First-principles data

HSE06@PBE run on ordered Mg0.5Zn0.5O (P-6m2), under uniaxial strain of +1.6% in the [0001] direction, other dimensions fixed finished: theoretical lowest direct band-gap energy E_dir = 3.764 eV [experiment: Mg0.5Zn0.5O (alloy, P63mc): band gap = 4.5 eV (film)]
HSE06 run on strontium dioxide (I4/mmm), at 4 gigapascals finished: theoretical lowest direct band-gap energy E_dir = 4.690 eV
HSE06 run on ordered SnS0.5Te0.25Se0.25 (Pm) finished: theoretical lowest direct band-gap energy E_dir = 1.083 eV
LDA run on NbO6Pb2Sc (Amm2) finished: theoretical lowest direct band-gap energy E_dir = 2.772 eV [experiment: NbO6Pb2Sc (alloy, Pm-3m): band gap = 3.2 eV (optical absorption edge)]